Calculations on Mg2Cd4TeSSe4 (space group C2/m, No. 12) ((001) biaxial strain, ε = -1.5%) with r²SCAN (remark: without LO-TO splitting) yield an ω_max(Γ) of 236 cm^-1.
With PBEsol, we obtain for TaPO5 (space group P4/nmm) (remark: without LO-TO splitting) an ω_max(Γ) of 1159 cm^-1.
Calculations on InN (space group F-43m) (-1.2% biaxial strain in the (001) plane) with r²SCAN (remark: without LO-TO splitting) yield an ω_max(Γ) of 473 cm^-1. In the lab, InN (F-43m) shows a highest zone-centre phonon of 457 cm⁻¹ (film, Raman scattering).
With HSE06, we obtain for Zr3Ti6CN2 (space group C2/m, No. 12) ((001) biaxial strain, ε = +2.4%) (remark: without LO-TO splitting) an ω_max(Γ) of 643 cm^-1.